DFT results

Calculations on Cs2PdC2 (#164) with PET-OMAD-S (machine-learned potential) yield an atomic volume of 28 Å3/atom. Measurements on Cs2PdC2 (P-3m1) find a volume of 29.02 Å³/atom (diffraction). Calculations on HfNbC2 (#69) with PET-OMat-S (machine-learned potential) yield an atomic volume of 12 Å3/atom. Calculations on PrCo6Ga6 (#71) with GGA-PBE yield an atomic volume of 14 Å3/atom. Calculations on hemimorphite (H2Zn2SiO5) with GGA-PBEsol yield an atomic volume of 11 Å3/atom. Experimentally, it has a volume of 11.46 Å³/atom (70 K, diffraction). Calculations on Ca2TiSiO6 (#123) (P4/mmm ordering, 33% unlike pairs) with rigid-ion Morse (force field) yield an atomic volume of 11 Å3/atom. Measurements on Ca2TiSiO6 (Fm-3m) find a volume of 10.17 Å³/atom (diffraction). Calculations on In8N5Sb3 (#6) with GGA-PBE yield an atomic volume of 24 Å3/atom. With LDA, we obtain for indium(III) fluoride (#221) an atomic volume of 17 Å3/atom. When InF3 (R-3c) is measured, the volume is 15.19 Å³/atom (diffraction). With GGA-PBE, we obtain for NaLiTaNbO6 (R3) (-1.6% biaxial strain in the (0001) plane) an atomic volume of 11 Å3/atom. With r²SCAN, we obtain for In2Al4N3As3 (Cm) an atomic volume of 17 Å3/atom. Calculations on RuPtGa2 (#123) with LDA yield an atomic volume of 14 Å3/atom. Calculations on cobalt metal (#139) with AM05 yield an atomic volume of 10 Å3/atom. In the lab, Co (Fm-3m) shows a volume of 11.17 Å³/atom (diffraction). With GGA-PBEsol, we obtain for In2GaAl2As5 (R3m) (-2% biaxial strain in the (11-20) plane) an atomic volume of 24 Å3/atom.